PBE+D3 predicts that LiInO2 in I41/amd (-3.6% biaxial strain in the (001) plane, other dimensions held) has a frequency of the lowest Γ-point optical mode (negative values denote imaginary frequencies) of 106.5 cm⁻¹.
GGA-PBE gives FeNiN in P4/mmm, tetragonal ((001) biaxial strain, ε = +0.5%) a cell parameter a of 2.819 Å, a lattice parameter c of 3.715 Å, a crystallographic density D_x of 7.229 g/cc, an average nearest-neighbor distance of 1.903 Å, a d_min(Ni–first shell) of 1.857 Å and a longest Ni bond length in the first coordination shell of 1.857 Å. As measured, unstrained FeNiN (filled-up AuCu I type (tP3), P4/mmm) has a = 2.83, c = 3.713 Å.
GGA-PBE predicts that Ba3Fe2O6 in I4/mmm (remark: doubtful: it includes the strain energy of another functional's geometry) has a formation energy from the elements of -2.04 eV atom⁻¹.
HSE03 gives ordered Sn0.25Ge0.75S in Pm, monoclinic a theoretical band gap of 1.33 eV. Measurements on Sn0.25Ge0.75S (Pnma) find a band gap of 1.4 eV (nanostructure, diffuse reflectance).
GGA-PBEsol gives ScYTa2O8 in C2, monoclinic a mean distance between the scandium site and the 8 closest atoms of 2.256 Å.
GGA-PBEsol predicts that TeSe5 in P1 has a frequency of the lowest Γ-point optical mode (negative values denote imaginary frequencies) of 58.18 cm⁻¹.
GGA-PBEsol gives SiGe in Cm (-1.5% uniaxial strain along [100]) a cell parameter a of 10.77 Å, a lattice constant b of 3.930 Å, a lattice parameter c of 12.99 Å, a crystallographic density D_x of 3.652 g/cc, an average nearest-neighbor distance of 2.372 Å and a d_min(Ge–first shell) of 2.353 Å.
MS2 gives CuBiH4 in R-3m, rhombohedral an average DOS within approximately ±0.2 eV of the Fermi level of 0.246 states/eV per atom.
GGA-PBE predicts that KRbCd2O3 in R-3m has a frequency of the lowest Γ-point optical mode (negative values denote imaginary frequencies) of -168.2 cm⁻¹.
GGA-PBE predicts that TiAlSc2O6 in R32, rhombohedral has a formation energy from the elements of -3.00 eV atom⁻¹.
DFT-LDA predicts that AuAg2In3 in Amm2, orthorhombic has a longest Au bond length in the first coordination shell of 3.277 Å.
vdW-DF-cx+U gives Ca2AuAgSb4 in P-4m2, tetragonal a theoretical band gap of 0.00 eV.
GGA-PBEsol gives ordered Hf0.8Zr0.2N in R-3m, rhombohedral (-1.5% biaxial strain parallel to (0001), zero out-of-plane strain) an average nearest-neighbor distance of 2.219 Å, a d_min(N–first shell) of 2.198 Å and a longest N bond length in the first coordination shell of 2.268 Å.
PET-MAD-S 1.6 (machine-learned potential) predicts that In5AlP4As2 in Cm, monoclinic ((001) biaxial strain, ε = +1%) has an atomic volume of 26.0 A^3/atom.
GGA-PBEsol predicts that MnZn in Pm-3m (remark: not the ground state) has an atomic volume of 13.1 A^3/atom. As measured, it has a volume of 14.47 Å³/atom (diffraction).
GGA-PBEsol predicts that cubic La2O3 in Ia-3, cubic ((111) biaxial strain, ε = +1.6%) has an atomic volume of 18.2 A^3/atom. Measurements on unstrained La2O3 (Ia-3) find a volume of 18.62 Å³/atom (diffraction).
GGA-PBEsol predicts that Mg2ZrGeO6 in Pmm2, orthorhombic has an atomic volume of 12.7 A^3/atom.
GGA-PBE gives MnCo2O4 in I4_1/amd, tetragonal a largest single-site spin moment (m_max) of 3.915 Bohr magnetons.
r2SCAN meta-GGA predicts that Mg3Mn2O7 in Cmc2_1, orthorhombic has a net magnetization of 0.50 Bohr magnetons per atom.
MACE-MPA-0 (machine-learned potential) predicts that LuInGa2O6 in P-3m1 has a compression modulus of 167 GPa.
GFN1-xTB (tight binding) predicts that ordered Si0.5Sn0.5 in P6_3/mmc, hexagonal (remark: doubtful: it relaxed to a cell whose proportions differ from the given one's by over 8%) has an atomic volume of 18.8 A^3/atom.
mBJ predicts that Si2GeO6 in C2, monoclinic has an electron effective mass m* of 0.65 m_e.
PW91 gives Ga7N2P3As2 in Imm2, orthorhombic an atomic volume of 19.0 A^3/atom.
HSE06 hybrid DFT predicts that ZnCr2O4 in I41/amd has a net magnetization of 0.00 Bohr magnetons per atom.